- AlInSn3Sr2 (#12), (2,2) superlattice: PBEsol formation energy -0.42 eV per atom
- AlCo2FeGaHfIr2 (#115), (1,1) superlattice: r2SCAN formation energy -0.61 eV per atom
- HfZrCSe (P-6m2): PBEsol formation energy -1.29 eV per atom
- Al2AuKO4 (#164), (2,2) superlattice: r2SCAN formation energy -2.24 eV per atom
- ordered Ta0.5Nb0.5 (#166): PBEsol formation energy 0.12 eV per atom
- Hg4SSe4TeZn2 (#8), (1,1) superlattice: r2SCAN formation energy -0.40 eV per atom
- AsSbSe2U2 (#115), (1,1) superlattice: r2SCAN formation energy -1.28 eV per atom
- Al2Ga2SSe3Te2 (#8), (1,1) superlattice: HSE06 formation energy -0.78 eV per atom
- Bi4Co2LaY (#99), (1,1) superlattice: MACE-MPA-0 (machine-learned potential) formation energy -0.39 eV per atom
- Ti3Sn (Cmcm): r2SCAN formation energy -0.34 eV per atom
- ordered Zr2Se0.5S0.5 (#12): HSE06 formation energy -1.14 eV per atom
- AgTi (#51): HSE06 formation energy 0.05 eV per atom [expt.: AgTi (P4/nmm): formation enthalpy = -3.199 kJ/mol (powder, direct synthesis calorimetry)]
- HfNbSSeTe2 (#156), (1,1) superlattice: r2SCAN+rVV10 formation energy -1.02 eV per atom
- Co4CuMnSn2 (#123), (2,2) superlattice: PBEsol formation energy 0.04 eV per atom
- Hf2NZn (#63): PBEsol formation energy -1.09 eV per atom
- Nb5Pd2V5 (#47), (1,1) superlattice: AM05 formation energy 0.00 eV per atom
- AuCuLa2Pt2Zn4 (#11), (2,2) superlattice: PET-OMAD-S (machine-learned potential) (remark: doubtful: it relaxed to a cell whose proportions differ from the given one's by over 8%) formation energy -0.58 eV per atom
- B8 AlP: RPA@r2SCAN formation energy -0.50 eV per atom [expt.: AlP (F-43m): formation enthalpy = -166.5 kJ/mol (single crystal, 298 K)]
- ZrSnS2Se2 (Cm): r2SCAN+D3(BJ) formation energy -1.06 eV per atom
- Ir4VW (#13), (2,2) superlattice: PET-OMAD-S (machine-learned potential) formation energy -0.33 eV per atom
- Cu4La2NiPt (#6), (1,1) superlattice: PET-OMat-S (machine-learned potential) formation energy -0.36 eV per atom
- La2N4VW (#51), (2,2) superlattice: PET-OMat-S (machine-learned potential) formation energy -1.15 eV per atom
- Co3RuSi4Y2 (#115): PET-OMat-S (machine-learned potential) formation energy -0.84 eV per atom
- CrCoGe (P63/mmc): PBEsol formation energy -0.13 eV per atom